| Crystal | Symmetry | Case | Theory | Remark | Result | measured |
|---|---|---|---|---|---|---|
| niobium digermanide | I4/mmm | - | PET-OMat-S (machine-learned potential) | - | bulk modulus 126 GPa | - |
| normal spinel magnesium aluminate | - | ε = +1.6% along [110], all other strain components zero | DFT-PBEsol | - | calculated band gap 5.00 eV | - |
| ZrMoS<sub>4</sub> | Pmmn | ε = +3.6% along [100], all other strain components zero | r2SCAN+D3(BJ) | - | mean distance to the nearest neighbour 2.461 Å; shortest distance from Mo to its first shell of neighbours 2.443 Å; longest distance from Mo to its first shell of neighbours 2.447 Å | - |
| Ca4NBiTe | Cmcm | - | r2SCAN+rVV10 | - | calculated band gap 0.95 eV | - |
| Hf<sub>2</sub>Nb<sub>2</sub>N<sub>3</sub> | Imm2 | - | DFT-r2SCAN | - | electron-phonon coupling constant λ 0.675; electrons' mean free path at 300 K 3.364 nm | - |
| In4As3Bi | P-43m | - | LAK | - | formation energy -0.34 eV per atom | - |
| La2AsO2 | I4/mmm | - | DFT-HSE06 | - | elastic constant C33 113.9 GPa; elastic constant C44 14.43 GPa; Poisson's ratio (Hill average) 0.331; longitudinal speed of sound in a polycrystal 4.149 km/s; transverse speed of sound in a polycrystal 2.084 km/s; elastic Debye temperature 250.3 K | - |
| TlSrFCl<sub>2</sub> | P2<sub>1</sub>/m | keeping the TlCdFCl<sub>2</sub> lattice | HISS | - | calculated smallest direct gap 5.643 eV | - |
| Ba<sub>2</sub>ZnAgN | P4/mmm | - | DFT-PBEsol | - | formation energy -0.26 eV per atom | - |
| Hg<sub>2</sub>Zn<sub>6</sub>S<sub>5</sub>Se<sub>3</sub> | P3m1 | - | PET-OMat-S (machine-learned potential) | - | volume 23.0 Å³ per atom | - |
| Pb<sub>2</sub>CdS<sub>2</sub>Se | P3m1 | - | DFT (LDA) | - | hole mass (harmonic mean over directions) 0.317 m_e | - |
| Mg<sub>2</sub>HgO<sub>3</sub> | Pmmm | - | PET-OMAD-S (machine-learned potential) | - | volume 11.3 Å³ per atom | - |
| triclinic RuLaSr$_{2}$O$_{6}$ | P$\bar{1}$ | - | WC | not the ground state | largest spin moment on one atom 1.908 μB | - |
| Sr2Mg2SiGe | Pmc21 | - | MACE-MPA-0 (machine-learned potential) | - | volume 25.7 Å³ per atom | - |
| CaPdH6 | R-3m | - | DFT-PBEsol | without LO-TO splitting | highest zone-center phonon frequency 1972 cm⁻¹ | - |
| CuZn<sub>2</sub>InS<sub>4</sub> | I-42m | keeping the CuZn<sub>2</sub>GaS<sub>4</sub> lattice | DFT-r2SCAN | - | calculated band gap 1.48 eV | - |
| BeCd<sub>3</sub>Te<sub>4</sub> | P3m1 | - | r2SCAN+rVV10 | doubtful: it includes the strain energy of another functional's geometry | formation energy -0.43 eV per atom | - |
| VHfCN | I-4m2 | keeping the TiHfCN lattice | DFT-PBEsol | - | density of states within about 0.2 eV of the Fermi level 0.457 states/eV per atom | - |
| ZrFe<sub>4</sub>Pd | F-43m | - | DFT-PBEsol | - | lowest optical phonon at the zone centre (negative if imaginary) 144.3 cm⁻¹ | - |
| ZnBr3 | C2 | - | DD-PBE0 | - | calculated smallest direct gap 4.586 eV | - |
| WAlSe4 | Cmmm | - | DFT-HSE06 | - | formation energy -0.31 eV per atom | - |
| α-germanium nitride | - | under biaxial strain of +2.4% in the (11-20) plane | DFT-r2SCAN | - | lowest optical phonon at the zone centre (negative if imaginary) 120.7 cm⁻¹; mean electronic relative permittivity 4.930; long-wavelength refractive index (mean over directions) 2.220 | unstrained Ge3N4 (Fd-3m): refractive index 2.4 (Brillouin scattering combined with laser ultrasonics) |
| Cu<sub>2</sub>IrAg | Pmmm | keeping the Ru<sub>2</sub>IrAg lattice | optB88-vdW | - | density of states within about 0.2 eV of the Fermi level 0.896 states/eV per atom; mean Fermi velocity 3.487 10⁵ m/s | - |
| AsTeCl | P6<sub>3</sub>mc | - | r2SCAN+D3(BJ) | without LO-TO splitting | highest zone-center phonon frequency 265 cm⁻¹ | - |
| L12 TiPd<sub>3</sub> | Pm-3m | under biaxial strain of -0.75% in the (111) plane | AM05 | doubtful: the average over energy may be far from the value at the Fermi level itself, and can even change the other way | density of states within about 0.2 eV of the Fermi level 0.586 states/eV per atom | - |
| K<sub>3</sub>NbS<sub>4</sub> | I-43m | keeping the Tl<sub>3</sub>NbS<sub>4</sub> lattice | DFT-r2SCAN | - | lowest optical phonon at the zone centre (negative if imaginary) 55.91 cm⁻¹; mean electronic relative permittivity 3.747; long-wavelength refractive index (mean over directions) 1.936; birefringence (extraordinary less ordinary index) 0.000 | - |
| Zn<sub>6</sub>TaV<sub>3</sub>O<sub>16</sub> | Cm | - | DFT-r2SCAN | - | hole mass (harmonic mean over directions) 1.697 m_e; highest zone-centre vibration of the computed cell 888.8 cm⁻¹; energy of mixing from Zn3V2O8 and Zn3Ta2O8 in the Cmce structure -0.540 meV/atom | - |
| NbAu<sub>2</sub> | I4/mmm | - | HSEsol | - | density of states within about 0.2 eV of the Fermi level 0.433 states/eV per atom; mean Fermi velocity 5.437 10⁵ m/s | - |
| Sc2Ru4ZnGa | P4/mmm | - | MACE-MPA-0 (machine-learned potential) | without LO-TO splitting | highest zone-center phonon frequency 225 cm⁻¹ | - |
| MgTe | F-43m | - | DFT-HSE06 | - | calculated band gap 3.26 eV | band gap 3.4 eV (zincblende, direct, low temperature) |
| Ag<sub>2</sub>B<sub>2</sub>Te<sub>2</sub>SSe | C2 | - | TPSS | - | volume 20.7 Å³ per atom | - |
| Ag<sub>2</sub>ZnSiS<sub>2</sub>Te<sub>2</sub> | C2 | - | evGW@r2SCAN | - | calculated band gap 1.88 eV | - |